DFT results

- c-zirconium oxide: PBEsol0 calculated lowest direct bandgap 6.112 eV [observed: ZrO2 (monoclinic, P21/c): smallest direct gap = 5.3 eV (electron energy loss spectroscopy)]
- ordered Ga<sub>0.5</sub>Al<sub>0.5</sub>P (space group No. 8), under uniaxial strain of -2.25% in the [010] direction: GFN1-xTB (tight binding) volume 21.7 Å3/atom
- ordered YMg<sub>1.5</sub>Zn<sub>2.5</sub> (space group No. 38): DFT-r2SCAN density 4.712 g/cc, mean NN distance 2.669 angstrom, a 5.973 angstrom, b-axis lattice constant 6.505 angstrom, unit-cell edge length c 10.48 angstrom, mean first-shell distance at the Zn site 2.677 angstrom
- B4P2AsSb (space group Cm): GFN1-xTB (tight binding) Debye temperature Θ<sub>D</sub> from the average sound velocity 689.1 K